compound  symmetry  system  theory  remark  result  experiment
monoclinic ordered Ta0.5Nb0.5As0.25P0.75  C2  hafnium on the niobium site (HfNb) (site 1 of 2), 25% Hf doping  PBE  doubtful  DOS within ~0.4 eV of EF 0.315 states/eV per atom  -
cubic nickel germanate  Fd-3m  -  PBEsol  doubtful  max. atomic spin moment ms 0.001 μB  ordered moment 2.2 μB (spinel, for Ni, neutron diffraction)
rhombohedral TiNiSi4  R-3m  neutral titanium-on-silicon antisite (TiSi) (7-fold site), vs. pure elements, 24 atoms/cell  LAK  doubtful: it includes the strain energy of another functional's geometry  formation energy 1.92 eV  -
monoclinic Mg3SeTe2  C2/m  -  PET-OMat-S (machine-learned potential)  -  volume 24.7 Å³ per atom  -
monoclinic GaAlInP2As  Cm  -  r2SCAN  -  E_f -0.50 eV/atom  -
rhombohedral LaYAl2O6  R32  zirconium on the yttrium site (ZrY), sublattice concentration 1/4  r2SCAN  -  net spin magnetisation per cell 0.999 μB; max. atomic spin moment ms 0.683 μB  -
WRuO4  Cmmm  N substituting for O (next to 2 Ru and 1 W), under -2% of biaxial strain in the (010) plane ({110} on the underlying tetragonal axes), 6.25% N  PBE  -  unit-cell edge length a 6.681 angstrom; b-axis lattice constant 6.961 angstrom; c-axis lattice parameter 2.774 angstrom; mean distance between the dopant and its 3 nearest neighbours 1.909 angstrom; per-atom volume change ΔV/V0 -0.036 %  -
tetragonal silver indium telluride  I-42d  -  PBE+D3(BJ)  -  volume 33.2 Å³ per atom  volume 33.02 Å³/atom (diffraction)
HfBiZn  P4/mmm  (110) surface, 4.6 Å film  PBEsol  -  average distance from each atom to its closest neighbor 2.787 angstrom; slab thickness between the outermost nuclei 3.807 angstrom; smallest interatomic separation 2.494 angstrom  -
W3MoS4Se4  Pmm2  neutral Se-on-S antisite (site 1 of 2), 24-atom cell  HSE06  doubtful: the step to a band edge, which was taken from another method's bands, may not hold here  calculated largest spacing between adjacent energy levels near the Fermi level 1.323 eV; calculated HOMO-LUMO gap 1.323 eV  -
monoclinic ordered Ge0.5Si0.5O2 (001) surface  P21/c  d_slab = 7.1 Å  SCAN  -  E_vac − E_VBM 7.59 eV  -
ilmenite-type LiAsO3  R-3  (11-20) surface, 7.2 Å film  revPBE+D3(BJ)  -  electron affinity 4.80 eV  -
D019 WCo3  P63/mmc  Pd substituting for Co, 1 in 18  PBEsol  -  DOS within ~0.4 eV of EF 0.824 states/eV per atom; spin polarisation in the vicinity of the Fermi level -6.59 %; net spin magnetisation per cell 4.404 μB; max. atomic spin moment ms 0.343 μB  -
rhombohedral SnPbSTe  R3m  gallium on the lead site (GaPb), sublattice concentration 1/7  PBE  -  calculated HOMO-LUMO gap 0.000 eV; calculated largest spacing between adjacent energy levels near the Fermi level 0.200 eV  -
MgHgZnTe3  P3m1  (11-20) surface, 4.5 Å film  HSE06  -  calculated bandgap energy 2.82 eV  -
CaCO3  Pnma  -  PBE+D3(BJ)  doubtful: it includes the strain energy of another functional's geometry  E_f -2.32 eV/atom  formation enthalpy -1207 kJ/mol (BaCO3 type, 298 K)
monoclinic ordered Si0.5Ge0.5  C2/m  -  HSE06@PBE  -  calculated largest spacing between adjacent energy levels near the Fermi level 1.052 eV; calculated HOMO-LUMO gap 1.052 eV  Si0.5Ge0.5 (alloy, amorphous): optical gap 1.43 eV (film, hydrogenated a-Si,Ge:H, about 50 at.% Ge, magnetron sputtered, Tauc plot)
Mo2SbS2  P21/m  -  PBEsol  -  volume 18.4 Å³ per atom  volume 18.68 Å³/atom (diffraction)
AgCuI2  P21/m  sheet, 1 layer  PBE+D3(BJ)  -  average distance from each atom to its closest neighbor 2.718 angstrom; b-axis lattice constant 8.514 angstrom  -
monoclinic ordered Co2Hf0.5Zr0.5Si2  C2/m  -  PBE  -  unit-cell edge length a 10.34 angstrom; b-axis lattice constant 3.738 angstrom; c-axis lattice parameter 7.474 angstrom; volumetric mass density 7.620 g/cm3; average distance from each atom to its closest neighbor 2.368 angstrom; β angle of the conventional unit cell 111.2 °  -
rhombohedral ordered AlP0.8As0.2  R3m  -  PBE  -  direction-averaged hole mass mh (harmonic mean) 0.365 m0; arithmetic mean of the Voigt and Reuss shear moduli 45.61 GPa; polycrystalline Young's modulus (Hill) 114.8 GPa; elastic tensor component C11 148.8 GPa; elastic tensor component C12 49.40 GPa  -
rutile-type zirconia (100) surface  -  d_slab = 9.7 Å  PBE  -  surface energy σ 1.11 J/m2  ZrO2 (monoclinic, P21/c): mean surface energy 1.9 J/m² (surface enthalpy, derived from calorimetric data)
cubic PdAl2 (311) surface  Fm-3m  d_slab = 7.1 Å  PBEsol  -  DOS within ~0.2 eV of EF 0.455 states/eV per atom  -
Ba4Y2ScInSe10  Cm  -  LDA  doubtful: it includes the strain energy of another functional's geometry  mixing enthalpy with respect to Cmc21 Ba2YInSe5 and Cmc21 Ba2YScSe5 3.555 meV/atom  -
orthorhombic silica (010) surface  Pna21  d_slab = 17.8 Å  LDA  -  electron affinity 4.09 eV  SiO2 (amorphous): electron affinity 0.9 eV (298 K)
BiSb5Se9  -  isolated sheet  PET-MAD-S 1.6 (machine-learned potential)  doubtful: the cell and its end members may not have kept one structure  alloy formation energy referenced to the corresponding Bi2Se3 and Sb2Se3 sheets -1.279 meV/atom  -
aluminum antimonide (110) surface  -  d_slab = 13.1 Å  SCAN  doubtful: it includes the strain energy of another functional's geometry  surface energy σ 0.69 J/m2  -
trigonal ordered W0.5Mo0.5Se1.5Te0.5  P3m1  neutral selenium-on-tellurium antisite (SeTe), vs. pure elements, 24 atoms/cell  PBE+D3(BJ)  -  formation energy -0.73 eV  -
BaSr3O4  Pm-3m  -  MACE-MPA-0 (machine-learned potential)  -  highest zone-center phonon frequency of the computed cell 281.3 1/cm; mixing enthalpy with respect to Fm-3m BaO and Fm-3m SrO 40.98 meV/atom  -
orthorhombic Pb3HgSeTe3  Amm2  -  PBE  -  E_f -0.38 eV/atom  -
GeBiSbTe4  -  arsenic on the tellurium site (AsTe) (next to 3 Bi and 3 Sb) in a sheet, 6.25% As doping  LDA  doubtful  workfunction 5.37 eV  -
TaRuCo2  P4/mmm  neutral Co vacancy, 32-atom cell, from the pure elements  PBEsol  -  formation energy 2.36 eV  -